Task: estimate the r2SCAN meta-GGA result for cubic BeCd₃S₄ (P4̄3m).
Answer: calculated Eg^dir 2.198 eV

Q: What does r2SCAN+D3(BJ) give for cubic GeF₄ (I4̄3m) (2 GPa) (remark: doubtful: two programs disagree under rev-vdW-DF2)?
A: The volume is 13.3 A^3/atom.
In the lab, GeF4 (I-43m) at ambient pressure shows a volume of 16.50 Å³/atom (diffraction).

Q: What does r2SCAN meta-GGA give for cubic RuIr₇ (Fm3̄m)?
A: The near-Fermi-level density of states (DOS, window half-width ≈ 0.2 eV) is 0.933 states/eV per atom.

Q: What does SCAN give for TaTiMoPd (P4mm)?
A: The calculated band gap is 0.00 eV.

Task: estimate the DFT (PBEsol) result for monoclinic FeCoC (P2/m) (parallel spin alignment).
Answer: volume 8.9 A^3/atom

Q: What does HSE06+BSE give for triclinic SiH₃F₂NOS (P1̄) (0.5 GPa)?
A: The binding energy Eb of the lowest-energy direct exciton is 2.416 eV, the EX (lowest bright state) is 5.653 eV and the n_BSE(589 nm) is 1.629.

Q: What does r2SCAN+D3(BJ) give for trigonal ordered GaTe₀.₃₇₅Se₀.₆₂₅ (P3m1) ((0001) plane strained biaxially by +4.5%)?
A: The length of lattice vector a is 4.053 angstrom, the cell parameter along the c axis is 31.92 angstrom, the ρ_calc is 4.883 g/cm^3, the mean nearest-neighbor separation is 2.514 angstrom, the shortest Te–neighbor distance in the first coordination shell is 2.658 angstrom and the first-shell Te bond distance (max.) is 2.661 angstrom.

Q: What does r2SCAN meta-GGA give for hexagonal In₃AuAl₃Ge₂ (P6̄2m)?
A: The volume is 20.0 A^3/atom.

Q: What does optPBE-vdW give for monoclinic La₃YSc₂O₆ (C2/m)?
A: The calculated band gap is 0.00 eV.

Q: What does r2SCAN meta-GGA give for RbKCdO2 (I4mm) (+3% biaxial strain in the (001) plane)?
A: The volume is 24.0 A^3/atom.

Q: What does PET-OMat-S+D3(BJ) (machine-learned potential) give for rhombohedral CdS (R3m) (under uniaxial strain of +1.5% in the [11̄00] direction)?
A: The E_strained − E_unstrained is 0.827 meV/atom and the applied uniaxial stress (σ > 0 for tension) is 0.710 GPa.

Task: estimate the MS1 result for tetragonal TiFeN (P4/nmm) (↑↑↓↓ spin order).
Answer: near-Fermi-level density of states (DOS, window half-width ≈ 0.4 eV) 0.619 states/eV per atom, maximum spin magnetic moment on a single atom 2.082 Bohr magnetons and ΔE vs. the FM-start solution 142.7 meV per Fe atom

Q: What does SCAN+rVV10 give for Pt2Si (P-62m) (+2.25% shear strain between [0001] and [1-100])?
A: The near-Fermi-level density of states (DOS, window half-width ≈ 0.2 eV) is 0.199 states/eV per atom.

Q: What does r2SCAN+D3(BJ) give for W2ReS4Se2 (Cm) (at 1 GPa)?
A: The first-shell S bond distance (max.) is 2.409 angstrom and the volumetric strain is -2.181 %.

Task: estimate the DFT (PBEsol) result for VMoTaO6 (P42nm) (remark: not the ground state; doubtful).
Answer: volume 10.8 A^3/atom

Task: estimate the r2SCAN meta-GGA result for monoclinic In₃Ga₂NAs₄ (Cm).
Answer: mean bond length between the N site and its 4 nearest neighbours 2.195 angstrom